Computed values

Q: What does r²SCAN give for Ca5Mg2Ga in Pbam, #55?
A: The volume is 32.2 Å³ per atom.

Q: What does r²SCAN give for RbLiBeCl4 in P21/m?
A: The volume is 23.5 Å³ per atom.

Q: What does r²SCAN+rVV10 give for BaNpSe3 in Pnma?
A: The volume is 29.7 Å³ per atom.

Task: estimate the r²SCAN result for Na3Ag3CuCl8 in C2/m, #12.
Answer: volume 22.7 Å³ per atom

Experiment gives BaUO2(PO4)F (P21/c) a volume of 14.86 Å³/atom (193 K, diffraction).
Task: estimate the r²SCAN result for BaUO2(PO4)F in P21/c, #14.
Answer: volume 15.1 Å³ per atom

Q: What does r²SCAN give for Ba6PdAu in R-3, #148?
A: The volume is 52.6 Å³ per atom.

Q: What does r²SCAN give for NbNi8 in I4/mmm, #139?
A: The volume is 11.2 Å³ per atom.

Q: What does r²SCAN+rVV10 give for NH4PO2N2H4 in P21/c, #14?
A: The volume is 8.4 Å³ per atom.

Q: What does r²SCAN give for Gd2MgO2Se2 in P42/nmc, #137?
A: The volume is 19.9 Å³ per atom.

Q: What does r²SCAN give for La2FeIr3As4 in P-4m2, #115?
A: The volume is 18.8 Å³ per atom.

Task: estimate the r²SCAN result for Na3NpF7 in Cm.
Answer: volume 15.0 Å³ per atom

Task: estimate the r²SCAN+U+rVV10 result for BiCrBr6 in C2, #5.
Answer: volume 31.2 Å³ per atom

Q: What does r²SCAN give for LaZrAs2 in R-3m, #166?
A: The volume is 24.3 Å³ per atom.

Q: What does r²SCAN give for Na2MgCdCl6 in R3?
A: The volume is 23.4 Å³ per atom.

Task: estimate the r²SCAN result for La2AgS4 in P21/c.
Answer: volume 23.2 Å³ per atom

Q: What does r²SCAN give for HfIr3Ga2 in P4/mmm, #123?
A: The volume is 14.9 Å³ per atom.

Q: What does r²SCAN give for SrCu2(SeO3)2Cl2 in P21, #4?
A: The volume is 16.0 Å³ per atom.

Q: What does r²SCAN+rVV10 give for Rb4H2S in I41/amd?
A: The volume is 32.0 Å³ per atom.

Q: What does r²SCAN give for LaPdAsO in P4/nmm, #129?
A: The volume is 18.7 Å³ per atom.

Task: estimate the r²SCAN result for YReB4 in Pbam.
Answer: volume 10.3 Å³ per atom

Task: estimate the r²SCAN result for Hf4GaC2 in Cmcm.
Answer: volume 15.7 Å³ per atom

Task: estimate the r²SCAN result for TiFe4Ni15 in P4/mmm, #123.
Answer: volume 11.0 Å³ per atom

Task: estimate the r²SCAN result for ZrTiSn in P4/nmm, #129.
Answer: volume 21.1 Å³ per atom

Q: What does r²SCAN+rVV10 give for KGeI2Cl in P21/m, #11?
A: The volume is 37.7 Å³ per atom.

In the lab, GaC5NH5I3 (P-1) shows a volume of 18.78 Å³/atom (123 K, diffraction).
Task: estimate the r²SCAN+rVV10 result for GaC5NH5I3 in P-1, #2.
Answer: volume 18.4 Å³ per atom

Task: estimate the r²SCAN result for AgAu6Zn2 in C2/m.
Answer: volume 16.8 Å³ per atom

Task: estimate the r²SCAN+rVV10 result for C10H12MnN2O8S2 in P21/c.
Answer: volume 9.8 Å³ per atom

Q: What does r²SCAN give for V4MoPt5 in P4/mmm, #123?
A: The volume is 14.4 Å³ per atom.

Q: What does r²SCAN+rVV10 give for Na3NpSb2Se6 in C2/m, #12?
A: The volume is 25.8 Å³ per atom.

Q: What does r²SCAN+rVV10 give for Cs3Tm3NpS8 in R-3m, #166?
A: The volume is 29.5 Å³ per atom.

Task: estimate the r²SCAN+rVV10 result for Pb3Bi2Po2S4 in R-3m.
Answer: volume 29.2 Å³ per atom

Q: What does r²SCAN give for LaIrAuGa2 in P4/nmm?
A: The volume is 19.9 Å³ per atom.